DFT results

tetragonal CaSn₄ [I4/mmm] / r²SCAN / ΔEf: -0.08 eV atom⁻¹
trigonal H₆Mg₂Sr [P3̄1m] / PET-MAD-S 1.6 (machine-learned potential) / ΔEf: -0.35 eV atom⁻¹
B2 CoZr [Pm3̄m] / HSE (remark: not the ground state) / ΔEf: -0.52 eV atom⁻¹; vs expt.: formation enthalpy = -71.6 kJ/mol (298 K, direct synthesis calorimetry)
monoclinic F₆Ge₂Pb [C2/m] / PET-MAD-S 1.6 (machine-learned potential) / ΔEf: -2.33 eV atom⁻¹